Calculations on SrSbF5 (Pbcm, No. 57) with r2SCAN yield a compression modulus of 44 GPa.

With r²SCAN+rVV10, we obtain for Ag3SbSe2S2 (C2, No. 5) a compression modulus of 39 GPa.

Calculations on L10 AlTi with r2SCAN yield an E_f of -0.4 eV atom⁻¹. When it is measured, the formation enthalpy is -72.7 kJ/mol.

With r2SCAN, we obtain for LiSiB (F-43m) a volume per atom of 11 Å3/atom.

Calculations on MnMoP (Pnma, No. 62) with r2SCAN yield a modulus of elasticity in shear of 107 GPa and a tensile modulus of 273 GPa.

With PBEsol, we obtain for the (0 1 1) In2Co surface (Fddd, No. 70) (no spin) an electron work function of 4.2 eV.

With r²SCAN+U+rVV10, we obtain for ZnI2O6 (P21, No. 4) a modulus of elasticity in shear of 22.4 GPa and a tensile modulus of 57.3 GPa.

With r2SCAN, we obtain for Ta2CrS6 (P-31m, No. 162) a magnetic moment of 0.4 Bohr magnetons per atom.

Calculations on Ti3MgN4 (Cmmm, No. 65) with r2SCAN yield a mass per unit volume of 4.87 g/cc, an energy relative to the most stable decomposition products of -2 meV/atom, an E_coh per atom of 6.13 eV atom⁻¹ and a DOS at the Fermi level of 0.31 per eV per atom.

With r2SCAN, we obtain for Tb5AsS5 (C2/m) a compression modulus of 79 GPa.

With r²SCAN+rVV10, we obtain for Ni3Ca2O8 (C2/m, No. 12) a modulus of elasticity in shear of 60 GPa and a tensile modulus of 159 GPa.

With HSE06, we obtain for ordered Mg0.8Hg0.2S (R3m, No. 160) a computed E_gap of 2.3 eV.

With HSE06, we obtain for InAsSe3 (Cmc21, No. 36) a computed lowest direct bandgap of 1.63 eV.

With r²SCAN+U, we obtain for MnTbO4 (I41/amd, No. 141) a mass per unit volume of 5.83 g/cc and an energy relative to the most stable decomposition products of 118 meV/atom.

With HSE06, we obtain for CaSrGe (Pnma, No. 62) a computed E_gap of 0.9 eV.

With r²SCAN+rVV10, we obtain for Sr2P2S6 (P21/c, No. 14) a mass per unit volume of 3.02 g/cc, an energy relative to the most stable decomposition products of -74 meV/atom and an E_coh per atom of 4.27 eV atom⁻¹.

Calculations on SrTe3O8 (P42/m, No. 84) with the RPA on formation and cohesion (on r²SCAN's orbitals) yield a formation energy in the random phase approximation of -1.58 eV atom⁻¹ and a RPA cohesive energy of 3.90 eV atom⁻¹.

Calculations on NaB3S5 (P1) with r²SCAN+rVV10 yield a magnetic moment of 0.0 Bohr magnetons per atom.

With HSE06, we obtain for half-Heusler PtTiGe (F-43m, No. 216) a computed lowest direct bandgap of 2.55 eV.

Calculations on SnZnSrSe4 (I222, No. 23) with r²SCAN+rVV10 yield an E_f of -1.1 eV atom⁻¹.

With HSE06, we obtain for Mg3Rb2H8 (R-3m, No. 166) a computed lowest direct bandgap of 4.54 eV.

With r2SCAN, we obtain for CaSr2F6 (I4/mmm, No. 139) an E_f of -4.2 eV atom⁻¹.

With r2SCAN, we obtain for the (1 0 0) SrP2 surface (Pna21, No. 33) an ionization potential of 3.3 eV.

Calculations on the (010) surface of Co3In2Ge2 (Immm) with r2SCAN yield an E_surf of 0.8 J m-2.